* La2Cr2O3S2 (I4/mmm): PET-OMat-S (machine-learned potential) (remark: not the ground state) lowest zone-centre optic mode frequency (negative when imaginary) -33.88 cm⁻¹
* trigonal Hf1 La1 Nb1 O6 (#163), (0001) biaxial strain, ε∥ = +1%, ε⊥ = 0: PBEsol lowest zone-centre optic mode frequency (negative when imaginary) 65.05 cm⁻¹, mean clamped-ion dielectric constant 4.716, directionally averaged long-wavelength refractive index 2.172, birefringence n∥ − n⊥ relative to the optic axis -0.213
* Cd5OS4 (I-4m2): LDA lowest zone-centre optic mode frequency (negative when imaginary) 36.77 cm⁻¹
* hafnon (HfSiO4): r2SCAN lowest zone-centre optic mode frequency (negative when imaginary) 144.5 cm⁻¹, κl,avg (300 K) 20.25 W/m·K, κph(300 K) perpendicular to the c axis 19.36 W/m·K, c-axis lattice thermal conductivity at room temperature 22.04 W/m·K, lattice thermal conductivity (κxx + κyy + κzz)/3 at room temperature with one isotope per element 20.39 W/m·K; vs experiment: thermal conductivity = 13.3 W/(m K) (polycrystal, 97.6% dense, 303 K, laser flash and hot disk), thermal conductivity = 11 W/(m K) (polycrystal, 295 K)
* trigonal Al9 Cu1 Ti2 (#164): EAM (force field) lowest zone-centre optic mode frequency (negative when imaginary) 87.39 cm⁻¹
* hexagonal As1 Cs4 Na2 P1 (#187): HSE06 (remark: doubtful: it relaxed to a cell whose proportions differ from the given one's by over 8%) lowest zone-centre optic mode frequency (negative when imaginary) 14.73 cm⁻¹
* monoclinic Al1 As1 La1 P1 (#8): PET-OMat-S (machine-learned potential) lowest zone-centre optic mode frequency (negative when imaginary) 60.31 cm⁻¹
* trigonal Co2 P2 Zr1 (#164), under an applied pressure of 1.5 GPa: PBEsol lowest zone-centre optic mode frequency (negative when imaginary) 176.2 cm⁻¹
* orthorhombic O4 P1 Rb2 Tl1 (#44): r2SCAN lowest zone-centre optic mode frequency (negative when imaginary) 24.77 cm⁻¹, mean clamped-ion dielectric constant 3.018, directionally averaged long-wavelength refractive index 1.737
* hexagonal Cu1 La1 Te1 (#187), lattice parameters set to LaPdTe values: HSE06 lowest zone-centre optic mode frequency (negative when imaginary) -52.62 cm⁻¹
* monoclinic Br2 S2 Zr1 (#12): PET-OMat-S+D3(BJ) (machine-learned potential) lowest zone-centre optic mode frequency (negative when imaginary) 62.69 cm⁻¹
* Hf2Se3Te (Cm): rVV10 lowest zone-centre optic mode frequency (negative when imaginary) 50.39 cm⁻¹
* tetragonal Al4 As1 S3 (#139), uniaxially strained by +2.4% along [001]: HSEsol lowest zone-centre optic mode frequency (negative when imaginary) -77.30 cm⁻¹
* cubic Au1 Hf2 Ru1 (#225), lattice parameters set to Hf2RuCu values: PBEsol lowest zone-centre optic mode frequency (negative when imaginary) 96.20 cm⁻¹
* trigonal Al2 As1 In4 Sb5 (#156), -1% equibiaxial strain in (0001): PBEsol lowest zone-centre optic mode frequency (negative when imaginary) 23.72 cm⁻¹
* L21 TiCo2Ga, (001) biaxial strain, ε∥ = +4.5%, ε⊥ = 0: PBEsol lowest zone-centre optic mode frequency (negative when imaginary) 173.7 cm⁻¹
* MgAuF4 (P21/c): SevenNet-l3i5 (machine-learned potential) lowest zone-centre optic mode frequency (negative when imaginary) 50.70 cm⁻¹
* monoclinic Cd2 Pb1 Se1 Te2 (#8): PBEsol lowest zone-centre optic mode frequency (negative when imaginary) 20.71 cm⁻¹, mean clamped-ion dielectric constant 8.672, directionally averaged long-wavelength refractive index 2.945
* CdMg3S2Te2 (Pm): LDA lowest zone-centre optic mode frequency (negative when imaginary) 37.07 cm⁻¹
* α-WCl6, under an applied pressure of 2 GPa: rVV10 lowest zone-centre optic mode frequency (negative when imaginary) 92.09 cm⁻¹
* rhombohedral Mg1 Pb3 Se3 Te1 (#160): GFN1-xTB (tight binding) lowest zone-centre optic mode frequency (negative when imaginary) 42.85 cm⁻¹
* trigonal Cd3 Mg1 S2 Te2 (#156), under an applied pressure of 6 GPa: HSE06 lowest zone-centre optic mode frequency (negative when imaginary) 16.96 cm⁻¹
* tetragonal Pt1 Ru1 (#123), lattice parameters set to FePt values: HSE06 lowest zone-centre optic mode frequency (negative when imaginary) 172.4 cm⁻¹
* rhombohedral As1 In2 P1 (#160), +2% equibiaxial strain in (0001): PBEsol lowest zone-centre optic mode frequency (negative when imaginary) 36.98 cm⁻¹
* MoSi2-type Au2Al, uniaxially strained by -0.8% along [110]: EAM (force field) lowest zone-centre optic mode frequency (negative when imaginary) 94.61 cm⁻¹
* LaZrCo2Si2 (P-3m1), -1% biaxial strain in the (0001) plane: PBEsol lowest zone-centre optic mode frequency (negative when imaginary) 81.07 cm⁻¹
* ReMoS3Te (P3m1), at 6 GPa: r²SCAN+D3(BJ) lowest zone-centre optic mode frequency (negative when imaginary) 40.09 cm⁻¹
* Mn4CP (I422): SevenNet-l3i5 (machine-learned potential) lowest zone-centre optic mode frequency (negative when imaginary) -115.9 cm⁻¹
* triclinic Cs1 F6 Ga1 Sn1 (#1), uniaxially strained by -3.6% along [001]: PBEsol lowest zone-centre optic mode frequency (negative when imaginary) 47.02 cm⁻¹
* orthorhombic As3 Sc4 Se1 (#65), lattice parameters set to Sc4Sb3Se values: MACE-MPA-0 (machine-learned potential) lowest zone-centre optic mode frequency (negative when imaginary) 80.62 cm⁻¹
* tetragonal Cu1 Eu1 F1 S1 (#129): r2SCAN lowest zone-centre optic mode frequency (negative when imaginary) 66.52 cm⁻¹
* tetragonal Mg2 P4 Pb1 Si1 (#82), lattice parameters set to Mg2PbSiAs4 values: r2SCAN lowest zone-centre optic mode frequency (negative when imaginary) 97.30 cm⁻¹